Calculated properties

rhombohedral V2CoNiSi8 (R3m, rhombohedral) was studied in PET-MAD-S 1.6 (machine-learned potential), where its average volume per atom equals 13.8 Å3/atom. Measurements on NbN (Fm-3m) at ambient pressure find a volume of 10.57 Å³/atom (diffraction). Within PET-OMAD-S (machine-learned potential), cubic NbN (Fm-3m, cubic) (at a pressure of 4.5 GPa) is found to have an average volume per atom of 10.4 Å3/atom. In5GaAs6 (Cm) (+3.6% biaxial strain in the (001) plane) was studied in MACE-MPA-0 (machine-learned potential), where its average volume per atom equals 30.2 Å3/atom. In experiments on unstrained ZnO (P63mc), the volume is 11.90 Å³/atom (293 K, diffraction). rock-salt ZnO (under biaxial strain of -2% in the (111) plane) was studied in SevenNet-l3i5 (machine-learned potential), where its average volume per atom equals 10.0 Å3/atom.